Simulation summary

Task: estimate the r2SCAN meta-GGA result for DyCo2Ge2 (space group I4/mmm).
Answer: volume 15.7 A^3/atom

Task: estimate the r2SCAN meta-GGA result for orthorhombic VB (space group Pnma).
Answer: volume 9.0 A^3/atom
Experiment gives VB (Cmcm) a volume of 9.16 Å³/atom (295 K, diffraction).